| formula | observed | method | theoretical Eg (direct) [eV] |
|---|---|---|---|
| alpha-Si₃N₄ | optical gap = 5.6 eV (powder, diffuse reflectance edge) | HSE06 | 6.170 |
| MgGeO₃ ilmenite | MgGeO3 (Pbca): optical gap = 5.68 eV (polycrystal, 295 K, diffuse reflectance) | HSE06 | 6.301 |